Simulation summary

Within r²SCAN+U, AlV3O6 (space group Ia-3) is found to have an enthalpy of formation of -2.72 eV per atom.
Within r²SCAN+rVV10, CuPtS2 (space group #180) is found to have a magnetic moment of 0.00 μB per atom.
Sn2SiTe6 (space group #162) was studied in r²SCAN+rVV10, where its magnetic moment equals 0.00 μB per atom.
Within HSE, Ag3CuF6 (space group #14) is found to have an enthalpy of formation of -1.32 eV per atom.
Within r²SCAN+rVV10, CBi2 (space group #147) is found to have an enthalpy of formation of 0.03 eV per atom.
Within r²SCAN, MnZn2 (space group #191) is found to have a calculated E_g of 0.00 eV.
The (10-17) facet of Y2Fe3Ru (space group #166) was studied in GGA-PBEsol, where its work function φ equals 3.39 eV.
PdPtZn2 (space group #139) was studied in r²SCAN, where its shear modulus equals 66 GPa and its modulus of elasticity equals 177 GPa.
Within r²SCAN, Ca2TaO4 (space group #58) (spin-paired calculation) is found to have an enthalpy of formation of -3.12 eV per atom.
ZnFeO2 (space group #33) was studied in r²SCAN+U, where its ρ equals 5.23 g/cm³ and its signed distance to the hull of all other phases (positive above) equals 49 meV atom⁻¹.
Co5Al2Te3 (space group #164) was studied in r²SCAN+rVV10 (remark: the magnetic order is undecided), where its maximum local magnetic moment equals 2.13 Bohr magnetons, its magnetization equals 0.00 T, its abs((N_↑ − N_↓)/(N_↑ + N_↓)) at E_F equals 0.00 % and its energy gain of the FM state over the most stable alternative spin configuration equals 0.0 meV per magnetic atom.
PdNbO4 (space group #14) (spin-paired calculation) was studied in r²SCAN, where its enthalpy of formation equals -1.86 eV per atom.
Within r²SCAN, SrSnN2 (space group R-3m) is found to have a mean atomic volume of 14.4 Å3/atom.
Within r²SCAN, BaBiSbSe2 (space group #11) is found to have a mean atomic volume of 35.4 Å3/atom.
Within r²SCAN, Reuss's bound at 300 K, antipolar orthorhombic hafnium dioxide is found to have a Reuss bulk modulus K_R at 300 K (r2SCAN) of 233.9 GPa. When HfO2 (Pbca) is measured, the bulk modulus is 220 GPa (at room temperature, by x-ray diffraction under pressure).
LaZnO2 (space group #25) was studied in r²SCAN, where its enthalpy of formation equals -2.62 eV per atom.
Nb2V4InSn (space group #38) was studied in PBEsol+DMFT at 600 K with a fixed double counting, paramagnetic, where its DMFT spectral gap in the paramagnetic state equals 0.0 eV, its correlation-induced mass enhancement calculated with DMFT equals 1.54, its DMFT electronic specific heat coefficient per formula unit equals 36.3 mJ/(mol K²), its maximum DMFT instantaneous local moment √⟨m_z²⟩ equals 2.02 Bohr magnetons and its largest PM-state long-lived site magnetic moment along one axis calculated with DMFT equals 0.54 Bohr magnetons.
Within r²SCAN, ScCr2N2 (space group R-3m) is found to have a magnetic moment of 0.00 μB per atom.
Within r²SCAN, NaCoC (space group #64) is found to have a mean atomic volume of 14.1 Å3/atom.
K3TlAt4 (space group #194) was studied in r²SCAN+rVV10, where its mean atomic volume equals 57.2 Å3/atom.
Within r²SCAN, Be4P2S (space group #119) is found to have a shear modulus of 77 GPa and a modulus of elasticity of 183 GPa.
Y4Co19Ir (space group #44) was studied in r²SCAN, where its magnetic moment equals 1.31 μB per atom.
Within r²SCAN+rVV10, TiCoZnSb2 (space group #8) is found to have a ρ of 6.91 g/cm³, a signed distance to the hull of all other phases (positive above) of 70 meV atom⁻¹, a crystal binding energy relative to isolated atoms of 3.79 eV per atom and a Fermi-level density of states of 0.10 per eV per atom.
La2MgTe4 (space group #24) (spin-paired calculation) was studied in r²SCAN+rVV10, where its mean atomic volume equals 31.6 Å3/atom.